orthorhombic Ca₂AgZn₅ (Cmcm, no. 63) by r2SCAN => absorption cross section per unit volume of a small sphere in water from 400 to 700 nm 21 μm²/μm³, absorption cross section per unit volume of a small sphere in water from 700 to 1350 nm 3.1 μm²/μm³
orthorhombic Pd₂In₂Sn (Pmmn, no. 59) by r2SCAN => spectral position of the reflectivity minimum 500 nm, dip reflectance 60 %
MnAuF6 (C2/c) by r2SCAN+U => shear modulus G 13.4 GPa, Young's modulus E 35.9 GPa, transverse contraction ratio 0.34, crystal density 5.63 g/cm^3, bulk modulus 29.5 GPa, universal elastic anisotropy index 6.3
PaVCo2H6 (R-3m) by r2SCAN => intraband plasma frequency 1.60 eV, root-mean-square Fermi velocity 1.96 ×10⁵ m/s, resistivity–mean free path product (ρλ) 40.7 ×10⁻¹⁶ Ω m², minimum plasma frequency 1.25 eV, max. plasma freq. 1.75 eV, resistivity scaling figure of merit ρλ for the best axis 34.8 ×10⁻¹⁶ Ω m²
tetragonal CsFe₂As₂ (I4/mmm, no. 139) by r2SCAN => B/G 1.42, longitudinal sound velocity v_L 3.57 km/s, shear-wave speed c_s 2.15 km/s, average acoustic velocity 2.38 km/s, Θ_D 244 K, minimum lattice thermal conductivity κ_min 0.52 W/m-K; vs lab value: Debye temperature = 275 K (ThCr2Si2-type tetragonal, single crystal, calorimetric, specific heat)
rhombohedral TlSrSeI (R3m, no. 160) by r2SCAN+rVV10 => atomic volume 36 Å^3/atom
triclinic KSnSe₃ (P1̄, no. 2) by r2SCAN+rVV10 => ΔE_f -0.8 eV/atom
Ca3NpHf2N6 (C2/m) by r2SCAN => magnetic moment 0.0 μ_B/atom
monoclinic RbMnF₄ (P2₁/c, no. 14) by r2SCAN+U => distance between the nearest manganese and fluorine atoms 1.82 Å, distance between the nearest rubidium and fluorine atoms 2.78 Å
orthorhombic gallium borate (Pnma, no. 62) by r2SCAN => splitting of the top two valence bands 0.00 eV
tetragonal MgWRh₆ (P4/mmm, no. 123) by r2SCAN => average interband dielectric loss factor ε″ over the 800–2500 nm band 57
orthorhombic Sr₃Ag₃Al₂ (Pnma, no. 62) by r2SCAN => ΔE_f -0.3 eV/atom
monoclinic Ni₂RhI₆ (C2/m, no. 12) by r2SCAN+U+rVV10 => distance between the nearest rhodium and iodine atoms 2.64 Å, distance between the nearest nickel and iodine atoms 2.71 Å
hexagonal Ta₂Ni₃Ga (P6₃/mmc, no. 194) by r2SCAN => logarithmic volume derivative of the magnetic moment 2.47, bulk modulus 217 GPa
tetragonal BaMnRuAs₂ (I4̄m2, no. 119) by r2SCAN => stiffness coefficient c11 126 GPa, stiffness coefficient c12 42.1 GPa, stiffness coefficient c13 52.2 GPa, stiffness coefficient c33 100 GPa, stiffness coefficient c44 38.6 GPa, stiffness coefficient c66 51.2 GPa
monoclinic Ca₂LaYTe₄ (P2/m, no. 10) by r2SCAN+rVV10 => R at λ = 450 nm 21 %, R at λ = 550 nm 14 %, R at λ = 633 nm 12 %, R at λ = 650 nm 11 %